DFT results

Mg2SnGeN4 (Pc), carbon dopant on a nitrogen site (site 4 of 4), with 12.5% carbon by DFT (r2SCAN) → net spin moment of the cell 1 μB, largest spin moment on one atom 0.375 μB
La2YAlO6 (R-3), nitrogen dopant on an oxygen site, with 8.33% nitrogen by DFT (PBE) → lattice constant a 5.823 Å, lattice constant c 13.80 Å, mean distance from the doped site to its nearest neighbour 2.015 Å, change in volume per atom 0.961 %
(11-20) PbSnSTe surface (R3m), d_slab = 6.6 Å by PW91 → ionization energy 4.5 eV
WMoSi4 (C2/m), neutral Si vacancy (next to 3 Mo, 5 Si and 2 W), 36-atom cell by DFT (PBEsol) → density of states within about 0.4 eV of the Fermi level 0.301 states/eV per atom
MgHgZnTe3 (P3m1), neutral mercury-site vacancy, relative to the pure elements, supercell of 24 atoms by WC (remark: doubtful: it includes the strain energy of another functional's geometry) → formation energy 1.8 eV
HfSnS3Se (P3m1), neutral Se interstitial, 24-atom cell, from the pure elements by PET-OMat-S+D3(BJ) (machine-learned potential) → formation energy 1.9 eV
(110) full-Heusler CrCo2Al surface, d_slab = 8.0 Å by optB86b-vdW (remark: doubtful) → density of states within about 0.2 eV of the Fermi level 1.151 states/eV per atom, spin polarisation near the Fermi level 51.57 %, largest spin moment on one atom 2.044 μB
ε-Ag3Sn (Pmmn) by DFT (PBE) → volume 19 Å³/atom; vs experiment: volume 18.49 Å³/atom (diffraction)
C54 TiSi2 (Fddd), (001) surface, 6.4 Å film by DFT (r2SCAN) → density of states within about 0.2 eV of the Fermi level 0.840 states/eV per atom
BN (P-6m2), sheet, 2 layers by rev-vdW-DF2 → cleavage energy 0.4 J/m2
(11-20) GeSi2 surface (P3m1), H-terminated 3.9 Å slab by r2SCAN+rVV10 → surface energy relative to the bulk and H2 molecules 0.279 J/m²
CdSn5O6 (Pm), freestanding sheet, 1 monolayer by SevenNet-0 (machine-learned potential) (remark: doubtful: it includes the strain energy of another functional's geometry) → formation energy -1.2 eV/atom
As2Te3 (diarsenic tritelluride), selenium dopant on an arsenic site (6-fold site) in a sheet, 1 of 12 replaced by PBE+rVV10L (remark: doubtful: it includes the strain energy of another functional's geometry) → substitution energy 0.8 eV
MnFe3Co4B4 (Amm2) by DFT (PBE) → net magnetic moment 0.8 μB/atom
alpha-ThSi2-type LaSi2 (I41/amd), (100) surface, 8.5 Å film by DFT (PBEsol) → mean distance to the nearest neighbour 2.583 Å, distance between the film's outermost nuclei 6.404 Å, shortest distance between two atoms 2.322 Å
Ga3Al2P3As2 (Cm), selenium dopant on an arsenic site (next to 3 Al and 1 Ga), 1 of 6 replaced by RPBE+D3 (remark: doubtful: it includes the strain energy of another functional's geometry) → substitution energy 0.5 eV